First-principles data

According to r2SCAN+rVV10, GaSn3Bi (#11) has a calculated energy gap of 0.00 eV.

At the HSE06 level, Rb2MnH6 (#225) shows a calculated energy gap of 4.51 eV.

At the HSE06 level, Pb2WO5 (#12) shows a calculated energy gap of 3.84 eV. When it is measured, the optical gap is 3.9 eV (at an unstated temperature, by ultraviolet and visible reflectance, on a powder).

According to HSE06, RbC3O3 (#12) has a calculated energy gap of 1.56 eV.

According to r2SCAN, SrThO3 (#62) has a calculated energy gap of 4.64 eV.

At the r2SCAN+rVV10 level, Th2AgZnSi2 (#25) shows a calculated energy gap of 0.00 eV.

According to r2SCAN, NaBa3VO6 (R-3c) has a calculated energy gap of 2.27 eV.

At the HSE06 level, Zr7O8N4 (P1) shows a calculated energy gap of 4.10 eV.